{"compound": "MoPt2", "space_group": "#71", "system": "(100)-plane biaxial strain: -1.6%", "method": "PBEsol", "DOS within ~0.2 eV of EF [states/eV per atom]": 0.600, "⟨vF⟩ [10⁵ m/s]": 5.337, "E_strained − E_unstrained [meV/atom]": 14.21, "average of the two in-plane principal stresses (tension taken as positive) [GPa]": -9.735}
{"compound": "La2Cu", "space_group": "#164", "method": "PET-OMat-S (machine-learned potential)", "V/N [Å3/atom]": 30.4}
{"compound": "Ca2GeSiN4", "space_group": "#82", "method": "MACE-MPA-0+D3(BJ) (machine-learned potential)", "Voigt–Reuss–Hill shear modulus [GPa]": 62.43, "Hill-averaged Young's modulus [GPa]": 161.9, "C11 [GPa]": 317.8, "C12 [GPa]": 66.30, "C13 [GPa]": 99.93, "C33 [GPa]": 127.3}
{"compound": "antiperovskite Ni3InN", "method": "HSE06", "DOS within ~0.2 eV of EF [states/eV per atom]": 0.170}
{"compound": "infinite-layer SrCuO2", "space_group": "P4/mmm", "system": "+0.75% uniaxial strain along [100]", "method": "HSE06", "DOS within ~0.2 eV of EF [states/eV per atom]": 0.141, "E_strained − E_unstrained [meV/atom]": 0.398, "σ (uniaxial, tension positive) [GPa]": 1.277}
{"compound": "Al3BN2P2", "space_group": "#115", "system": "pressurized to 4 GPa", "method": "PET-OMAD-S+D3(BJ) (machine-learned potential)", "κl,avg (300 K) [W/m·K]": 112.7, "κL (⊥ c, 300 K) [W/m·K]": 127.9, "lattice thermal conductivity κL along c at 300 K [W/m·K]": 82.41, "average κL at 300 K (isotopically pure) [W/m·K]": 113.7}
{"compound": "MgAgZn2", "space_group": "#65", "method": "MACE-MPA-0 (machine-learned potential)", "Voigt–Reuss–Hill shear modulus [GPa]": 20.37, "Hill-averaged Young's modulus [GPa]": 54.50, "Voigt-Reuss-Hill Poisson ratio ν_VRH": 0.338, "longitudinal sound velocity vl (polycrystalline) [km s⁻¹]": 3.593, "transverse sound velocity vt of the polycrystalline aggregate [km s⁻¹]": 1.779, "Debye characteristic temperature from elastic data [K]": 231.4}
{"compound": "CoSn2", "space_group": "#140", "measured": "volume 18.42 Å³/atom (diffraction)", "method": "HSE06", "V/N [Å3/atom]": 17.7}
{"compound": "SrAuAg", "space_group": "#187", "method": "PBEsol", "bulk modulus B [GPa]": 52}
{"compound": "Lu4Ti2MgZnN2", "space_group": "#139", "system": "lattice parameters set to Sc4Ti2MgZnN2 values", "method": "MACE-MPA-0 (machine-learned potential)", "remark": "without LO-TO splitting", "ω_max(Γ) [cm^-1]": 547}
{"compound": "TaRh2Al", "space_group": "#123", "system": "lattice parameters set to WRh2Al values", "method": "r2SCAN", "mean NN distance [Å]": 2.598, "average of the 12 shortest interatomic distances from the Ta site [Å]": 2.783}
{"compound": "two-layer pseudowollastonite (CaSiO3)", "system": "ε_biax = +2% in the (001) plane, all other strains zero", "method": "revPBE0", "computed energy gap [eV]": 7.32}